First-principles data

Task: estimate the r²SCAN result for Fe3RhO6 (space group R3).
Answer: theoretical minimum vertical gap between the valence and conduction bands 1.03 eV

Task: estimate the r²SCAN result for OsBa3N3 (space group P63/m, #176).
Answer: theoretical minimum vertical gap between the valence and conduction bands 0.55 eV

Task: estimate the HSE06 result for LaHgAlTe4 (space group I222).
Answer: theoretical minimum vertical gap between the valence and conduction bands 1.21 eV

Q: What does HSEsol give for CdLi2SiS4 (space group I-4, #82)?
A: The theoretical minimum vertical gap between the valence and conduction bands is 4.49 eV and the crystallographic density D_x is 2.88 g/cm^3.
Experiment gives CdLi2SiS4 (Pmn21) a band gap of 3.76 eV. Experiment gives CdLi2SiS4 (orthorhombic, Pmn21) a density of 2.88 g/cm³ (X-ray density).

Task: estimate the HSE06 result for PdCdF6 (space group R-3, #148).
Answer: theoretical minimum vertical gap between the valence and conduction bands 4.08 eV

Task: estimate the HSE06 result for SnBi2Te4 (space group R-3m, #166).
Answer: theoretical minimum vertical gap between the valence and conduction bands 0.84 eV

Q: What does HSE06+D3 give for ordered InSb0.5As0.5 (space group P-4m2, #115)?
A: The theoretical minimum vertical gap between the valence and conduction bands is 0.32 eV, the crystallographic density D_x is 5.84 g/cm^3 and the E_hull (compound itself excluded from the hull) is 24 meV/atom.
Measurements on InSb0.5As0.5 (alloy, zinc blende, F-43m) find a band gap of 0.11 eV (film, 5 K, magneto-infrared transmission).

Task: estimate the HSEsol result for HgCuRbTe2 (space group I-4m2, #119).
Answer: theoretical minimum vertical gap between the valence and conduction bands 1.17 eV, crystallographic density D_x 6.75 g/cm^3 and E_hull (compound itself excluded from the hull) 47 meV/atom

Q: What does r²SCAN+U+rVV10 give for SnFe2Br8 (space group C2/m, #12)?
A: The theoretical minimum vertical gap between the valence and conduction bands is 1.30 eV.

Q: What does HSE06 give for As2S3 (space group Cm, #8)?
A: The theoretical minimum vertical gap between the valence and conduction bands is 2.52 eV.
In the lab, As2S3 (phase not stated) shows a smallest direct gap of 2.9 eV (single crystal, 10 K, strong direct-transition edge, optical absorption).

Q: What does r²SCAN give for VMnNiO5 (space group C2/c, #15)?
A: The theoretical minimum vertical gap between the valence and conduction bands is 0.61 eV.

Task: estimate the r²SCAN+U result for NbCr2O6 (space group C2/m, #12).
Answer: theoretical minimum vertical gap between the valence and conduction bands 0.31 eV

Task: estimate the GGA-PBE result for MnMgGd2O6 (space group P21/c, #14).
Answer: theoretical minimum vertical gap between the valence and conduction bands 2.13 eV

Task: estimate the GGA-PBE result for KB3O5 (space group Cc, #9).
Answer: theoretical minimum vertical gap between the valence and conduction bands 4.59 eV

Q: What does r²SCAN+U+rVV10 give for gamma-WFe2O6?
A: The theoretical minimum vertical gap between the valence and conduction bands is 2.14 eV.

Task: estimate the HSE06 result for DyB3O6 (space group R-3) (remark: 4f levels left out).
Answer: theoretical minimum vertical gap between the valence and conduction bands 7.03 eV